{"formula": "SnGe₃Te₄", "sg": "C2/m", "case": "-3.6% uniaxial deformation along [100]", "xc": "PBEsol", "cell volume per atom [A^3/atom]": 26.7}
{"formula": "Li₂H₂OTe", "sg": "Pm", "xc": "PBE+D3(BJ)", "cell volume per atom [A^3/atom]": 12.7}
{"formula": "Hf₄Al₂CN", "sg": "P3̄m1", "xc": "PBEsol", "remark": "doubtful", "cell volume per atom [A^3/atom]": 15.8}
{"formula": "NaAg₂SbTe₄", "sg": "I4̄2m", "xc": "PBEsol", "cell volume per atom [A^3/atom]": 34.1}
{"formula": "GaIn₂Sb₂As", "sg": "P3m1", "xc": "LDA", "cell volume per atom [A^3/atom]": 29.6}
{"formula": "A-type Y2O3", "sg": "P-3m1", "case": "+2% biaxial strain in the (11-20) plane", "experimental value": "unstrained Y2O3 (Ia-3): volume 14.81 Å³/atom (diffraction)", "xc": "PBEsol", "cell volume per atom [A^3/atom]": 13.5}
{"formula": "strontium zirconium trioxide (SrZrO₃)", "sg": "Pnma", "case": "+1.5% uniaxial deformation along [010]", "experimental value": "unstrained SrZrO3 (Pnma): volume 13.79 Å³/atom (diffraction)", "xc": "rigid-ion Morse (force field)", "cell volume per atom [A^3/atom]": 14.1}
{"formula": "Ti₂MnRu", "sg": "P4/mmm", "xc": "SevenNet-l3i5 (machine-learned potential)", "cell volume per atom [A^3/atom]": 14.2}
{"formula": "In₂Ga₃AlSb₆", "sg": "P3m1", "xc": "r2SCAN", "cell volume per atom [A^3/atom]": 31.0}
{"formula": "B1 hafnium(IV) carbide", "case": "(001) biaxial strain, ε = -2%", "xc": "PBEsol", "cell volume per atom [A^3/atom]": 11.8}
{"formula": "PbCdS₂", "sg": "P4/mmm", "xc": "LDA", "cell volume per atom [A^3/atom]": 22.2}
{"formula": "Cd₃HgTe₄", "sg": "R3m", "xc": "r2SCAN", "cell volume per atom [A^3/atom]": 35.4}